Calculated properties

DFT (PBEsol) gives Ti4Co (space group I4/m) an enthalpy of formation of -0.17 eV per atom. r²SCAN+D3(BJ)-ATM+SOC predicts that neutral V_{S} (site 4 of 4) in TaMoS₄ (space group R3m, No. 160) (24-site supercell) has an average DOS within approximately ±0.4 eV of the Fermi level of 0.404 states/eV per atom. HSE06 hybrid DFT predicts that YRhAu₂ (100) (space group I4̄m2, No. 119) (6.2 Å thick film) has a calculated bandgap energy of 0.00 eV. r2SCAN meta-GGA predicts that Mo_{Hf} in dihafnium sulfide (space group P6₃/mmc, No. 194) (1 out of 16) has an average DOS within approximately ±0.4 eV of the Fermi level of 0.524 states/eV per atom. TM gives a film with its surfaces parallel to the (001) planes of Cu₂Al (~8 Å thick ({0001} of the parent hexagonal lattice), outermost Al replaced by Sn) an E_vac − EF of 4.23 eV. HSE06 hybrid DFT predicts that CsNaZnS₂ (001) (space group C2/c, No. 15) (8.2 Å thick film) has a nearest-neighbor distance averaged over all atoms of 2.608 Å, a film thickness (nucleus to nucleus) of 7.159 Å and a minimum interatomic distance of 2.186 Å. SevenNet-0+D3(BJ) (machine-learned potential) gives BaAl2O4 (space group C2) an enthalpy of formation of -3.15 eV per atom. In experiments on BaAl2O4 (P63), the formation enthalpy is -2324 kJ/mol (298 K, Kubaschewski's thermochemical tables). rev-vdW-DF2 gives TiBrClI (space group P2₁/m, No. 11) an enthalpy of formation of -1.48 eV per atom. AM05 gives a neutral Sc vacancy (14-fold site) in Sc3Ru4Si (space group P4/mmm) (32-atom cell, from the pure elements) (remark: doubtful: it includes the strain energy of another functional's geometry) a ΔEf of 4.91 eV. rev-vdW-DF2 predicts that WMo₂Ru₅ (space group Fmm2, No. 42) has an average DOS within approximately ±0.4 eV of the Fermi level of 0.838 states/eV per atom. r²SCAN+rVV10 gives a sheet of NbNi2Te2Se (space group P21/m) (2 layers) an E_vac − EF of 4.82 eV. BLYP gives Pb_{Au} in RbKAuSb (space group Amm2, No. 38) (1 out of 8) (remark: doubtful: the moment doesn't fit the electron count, so bands are partly filled on this k-mesh) a total spin magnetic moment of the cell of 0.898 Bohr magnetons and a highest spin moment of any atom of 0.421 Bohr magnetons. DFT (PBEsol) predicts that Pt7Ag6 (space group R-3m) (remark: without LO-TO splitting) has a highest optical phonon frequency at Γ of 251 1/cm. r2SCAN meta-GGA gives Fe2Ru3CoAl6 (space group Amm2) an enthalpy of formation of -0.53 eV per atom. HSE06 hybrid DFT predicts that neutral Al_{Au} in HfAuAl (space group F4̄3m, No. 216) (48-site supercell) (remark: doubtful: the moment doesn't fit the electron count, so bands are partly filled on this k-mesh) has a calculated maximum gap around the Fermi energy of 0.496 eV, a calculated gap between the highest occupied and lowest unoccupied levels of 0.000 eV, a total spin magnetic moment of the cell of 1.25 Bohr magnetons and a highest spin moment of any atom of 0.086 Bohr magnetons. r²SCAN+D3(BJ) predicts that Ti₂Mo₃S₁₀ (space group Cm, No. 8) has a mean interlayer spacing ⟨d⟩ of 5.965 Å. HSE06 hybrid DFT predicts that neutral V_{Bi} (next to 3 I, 2 S and 1 Te) in a sheet of Bi₂STeI₂ (36-site supercell) (remark: doubtful) has an ionization potential of 6.11 eV. r2SCAN meta-GGA predicts that PdAu3In2 (space group C2/m) has an average DOS within approximately ±0.4 eV of the Fermi level of 0.287 states/eV per atom. vdW-DF2 predicts that Sb_{Zn} in KZn₂BO₃Br₂ (space group R32, No. 155) (1 out of 14) (remark: doubtful: it includes the strain energy of another functional's geometry) has a substitution energy of 3.28 eV. DFT (PBEsol) gives thallium gallium selenide (space group I4/mcm, No. 140) an enthalpy of formation of -0.53 eV per atom. r2SCAN meta-GGA gives ThNiAl (101̄0) (space group P6̄2m, No. 189) (12.0 Å thick film) an average DOS within approximately ±0.2 eV of the Fermi level of 0.622 states/eV per atom. DFT (PBEsol) predicts that the (11-20) surface of Na3SmBr6 (space group R-3) (3.7 Å film) has a total magnetic moment per atom of 0.50 μB per atom. HSE06 hybrid DFT gives a film with its surfaces parallel to the (110) planes of MgScAu₂ (thickness of about 9 Å, with substitution of the outermost Au by Cu) an E_vac − EF of 3.44 eV. SevenNet-l3i5+D3(BJ) (machine-learned potential) gives neutral V_{O} (3-fold site) in CrVO4-type aluminium orthophosphate (48-atom supercell, referenced to the pure elements) a ΔEf of 5.39 eV.